First-principles data

AsGa3N2Sb2 (space group Cm) by MACE-MPA-0 (machine-learned potential) -> average volume per atom 19.9 A^3/atom
Pb2GeSiO8 (space group P3m1) by AM05 -> calculated Eg 0.00 eV
ReTe2 (space group Pa-3) by LDA -> average volume per atom 22.0 A^3/atom
O9Pb3SnTi2 (space group Cm) by SCAN (remark: doubtful: it includes the strain energy of another functional's geometry) -> formation energy per atom -2.23 eV per atom
F3In (space group Pm-3m), -3% (110) biaxial strain by MACE-MPA-0+D3(BJ) (machine-learned potential) (remark: without LO-TO splitting) -> ω_max(Γ) 626 cm⁻¹
Cd3Se2Te (space group Immm) by PBE -> average volume per atom 25.2 A^3/atom
AsSe3Tl3 (space group R3m), at p = 2 GPa by WC -> average volume per atom 25.9 A^3/atom [experiment: AsSe3Tl3 (R3m) at ambient pressure: volume 28.50 Å³/atom (diffraction)]
Nb5Ge3 (space group I4/mcm), +2% biaxial strain in the (001) plane by MACE-MPA-0 (machine-learned potential) -> average volume per atom 17.2 A^3/atom
Fe2RuNi (space group P4/mmm) by PBE (remark: not the ground state) -> ρ 9.220 g cm⁻³, average nearest-neighbor distance ⟨dNN⟩ 2.504 Å, cell length a 3.001 Å, lattice constant c 10.86 Å, average distance from the Ru site to its 14 nearest neighbors 2.727 Å
CNNi8 (space group P4/mmm) by PBE -> total magnetic moment per atom 0.16 Bohr magnetons per atom
AlHf (space group P-6m2) by LAK -> average DOS within approximately ±0.2 eV of the Fermi level 0.981 states/eV per atom, average electron speed at the Fermi level 4.154 10⁵ m/s
wurtzite InN (space group P63mc), -3% (10-10) biaxial strain, out-of-plane dimension fixed by PBE (remark: without LO-TO splitting) -> ω_max(Γ) 582 cm⁻¹ [experiment: InN (F-43m): highest zone-centre phonon 457 cm⁻¹ (film, Raman scattering)]
Ge2SSe (space group Pmn21) by rev-vdW-DF2 -> harmonic mean of the directional hole effective masses 0.315 mₑ
AlGaN3Y (space group P3m1) by PET-OMat-S (machine-learned potential) -> average volume per atom 11.0 A^3/atom
N3NbTa2 (space group R32) by r²SCAN -> lowest zone-center optical phonon frequency (negative if imaginary) 219.9 cm⁻¹
K2MgF4 (space group I4/mmm) by MACE-MPA-0 (machine-learned potential) -> average volume per atom 15.7 A^3/atom